According to DFT-LDA, beryllium selenide (P-3m1) has a volume of 17.5 Å³ per atom. According to DFT (PBEsol), In2GaTe2Se (P-3m1) (+3% biaxial strain in the (11-20) plane) has a volume of 26.9 Å³ per atom. At the DFT-LDA level, Nb2RuCu (Fm-3m) shows a volume of 15.0 Å³ per atom. At the HSE06 hybrid DFT level, HgZnCdSe3 (Cc) (+1% uniaxial strain along [010]) shows a volume of 27.1 Å³ per atom. According to r2SCAN+SOC, Pb2Sn2SSe3 (Pmm2) (+0.75% uniaxial strain along [010]) has a volume of 28.1 Å³ per atom. According to r2SCAN meta-GGA, ScTlS2 (R-3m) has a volume of 23.3 Å³ per atom. At the r2SCAN+SOC level, Ta2Se3 (P21/m) (-3% biaxial strain in the (010) plane) shows a volume of 19.6 Å³ per atom. Experimentally, GeTe (Fm-3m) has a volume of 27.16 Å³/atom (diffraction). According to DFT-LDA, germanium telluride (P3m1) has a volume of 28.3 Å³ per atom. In experiments on Sr3BPO3 (P63/mmc), the volume is 19.02 Å³/atom (diffraction). According to PBEsol+D3(BJ), Sr3BPO3 (P63/mmc) has a volume of 18.1 Å³ per atom. According to AM05, Hg2Cd2Se2TeS (P1) has a volume of 29.4 Å³ per atom. According to MACE-MPA-0 (machine-learned potential), molybdenum diphosphide (Cmc21) has a volume of 14.3 Å³ per atom. According to r2SCAN0, Cs2HfCl4Br2 (I4/mmm) has a volume of 33.2 Å³ per atom. When unstrained MnTe (P63/mmc) is measured, the volume is 25.70 Å³/atom (300 K, diffraction). According to HSE06 hybrid DFT, manganese telluride (Cmc21) (+0.8% uniaxial strain along [100]) has a volume of 32.5 Å³ per atom. According to DFT (PBEsol), V4C2SSe (P-6m2) has a volume of 11.4 Å³ per atom. At the PET-MAD-S 1.6+D3(BJ) (machine-learned potential) level, Zn2SSe (P3m1) (at 2 GPa) shows a volume of 20.3 Å³ per atom. At the HSE06 hybrid DFT level, AcGaF6 (R-3m) (at 16 GPa) shows a volume of 11.5 Å³ per atom. According to HSE06 hybrid DFT, TiPb (Cmcm) has a volume of 21.6 Å³ per atom. At the PET-MAD-S 1.6 (machine-learned potential) level, Ta2SiC (Immm) shows a volume of 14.7 Å³ per atom. According to r2SCAN meta-GGA, ZnGaAsS (R3m) has a volume of 21.3 Å³ per atom. According to PET-OMAD-S (machine-learned potential), aluminum vanadate (Cmcm) has a volume of 10.8 Å³ per atom. At the HSE06 hybrid DFT level, MgSc2Al (Fm-3m) shows a volume of 20.7 Å³ per atom. According to r2SCAN meta-GGA, Cs2TaOI4Br (I4mm) has a volume of 41.7 Å³ per atom. According to LAK, MnPd2Pb (Fm-3m) (-1.2% biaxial strain in the (001) plane) has a volume of 18.8 Å³ per atom. At the r2SCAN meta-GGA level, Co4NiPtGa6 (I4/mmm) (at 15 GPa) shows a volume of 11.4 Å³ per atom.